Calculated properties

When rock-salt YN (space group Fm-3m) (+1.6% uniaxial strain along [110]) is calculated with B3LYP, the theoretical band gap is 1.60 eV. In experiments on unstrained YN (Fm-3m), the band gap is 1.5 eV.
When PbFCl (space group #216) (in the BaFCl lattice) is calculated with HSE06@PBE, the theoretical band gap is 5.02 eV. Experimentally, unstrained PbFCl (P4/nmm) has a band gap of 5.2 eV (single crystal, reflection spectroscopy).